Calculated properties

## ordered W₀.₅Mo₀.₅Te₂, 2D sheet
LDA results
EA: 4.1 eV

## BaCaAsF, (101)-cut slab, ~8 Å thick, indexed on the ordered crystal's axes
r2SCAN results
EA: 1.8 eV

## CoTeMoO₆, 2D sheet
HISS results
EA: 4.5 eV

## ordered CdS₀.₄Se₀.₆ (#5), (100) facet, t_film = 14.2 Å
LDA results
EA: 5.1 eV

## CaMgGe (Pnma), (001) surface, 16.6 Å film
PBEsol results
EA: 2.5 eV

## ZnO (#160), (112̄0) facet, t_film = 6.4 Å
r2SCAN results
EA: 4.3 eV
experiment: ZnO (P63mc): electron affinity = 4.38 eV ((11-20) face)

## CdSnO₃ (#161), (112̄0) facet, t_film = 11.1 Å
PBEsol+D3 results
EA: 5.7 eV

## Ga₃AlP₃As (#25), (010) facet, t_film = 9.7 Å
r2SCAN results
EA: 4.3 eV

## HgTl₄S₂ (#2), (100) facet, t_film = 11.6 Å
PBEsol results
EA: 3.4 eV

## Rb₅H₃Cl₂ (#12), (100) facet, t_film = 18.7 Å
r2SCAN+D3(BJ)-ATM+SOC results
EA: 0.3 eV

## SrGe₂As₂ (#166), 2D sheet, number of layers: 2
r2SCAN+rVV10 results
EA: 3.9 eV

## SnPt3S8, neutral S vacancy (site 2 of 4) in a sheet, 36-atom cell
r2SCAN results
EA: 5.3 eV

## ScAgP2Se6 (P-31c), sheet, 3 layers
HSE06+D3 results
remark: doubtful: the cell may not be fully relaxed
EA: 3.7 eV

## SrScAgTe₃ (#11), (010) facet, t_film = 8.5 Å
AM05 results
EA: 3.4 eV

## KNa₂P, (110)-cut slab, ca. 8 Å thick, in the ordered crystal's own setting, outermost Na sites occupied by Li
r2SCAN results
EA: 2.6 eV

## Pb₂SnS₂Te (#164), (101̄0) facet, t_film = 7.4 Å
HSE06 results
EA: 3.7 eV

## KAg₂VO₄ (#121), (100) facet, t_film = 5.8 Å
HISS results
EA: 3.2 eV

## In₄AlPSb₄ (#44), (100) facet, t_film = 4.4 Å
r2SCAN+SOC results
EA: 3.7 eV

## In₂TiF₆ (#12), (010) facet, t_film = 3.8 Å
HSE06 results
EA: 3.5 eV

## KAgC2 (P4/mmm), (110) surface, 9.0 Å film
PBEsol results
EA: 2.8 eV

## CuO₂Br (#166), (112̄0) facet, t_film = 6.3 Å
HISS results
remark: doubtful
EA: 6.2 eV

## InGaNAs (#26), (110) facet, t_film = 9.9 Å
r2SCAN results
EA: 4.5 eV

## SrMg2As2 (P-3m1), (10-11) surface, 6.8 Å film
LDA results
EA: 2.3 eV

## α-Li₂O, (311) facet, t_film = 18.0 Å
r2SCAN results
EA: 1.2 eV

## Y₂PdAs₂ (#186), (112̄0) facet, t_film = 6.4 Å
PBEsol results
EA: 3.9 eV

## MgHf2O5 (Cmcm), (001) surface, 10.4 Å film
LDA results
EA: 2.2 eV

## CoFCl (P21/m), sheet, 2 layers
rVV10 results
EA: 6.0 eV

## PoBiBr (#156), 2D sheet, 1-layer-thick film
HSE06+D3(BJ) results
remark: doubtful
EA: 3.7 eV

## orthorhombic YNiO₃, (100) facet, t_film = 8.2 Å
HSE06 results
EA: 5.5 eV

## ordered Mg₀.₅Zn₀.₅Se (#31), (100) facet, t_film = 8.2 Å
r2SCAN results
EA: 3.3 eV

## Be₂HgZn₃S₆ (#5), (100) facet, t_film = 16.7 Å
MS1 results
EA: 3.5 eV

## MgPSe3, S substituting for Se in a sheet, 1 in 24
PBEsol results
EA: 3.9 eV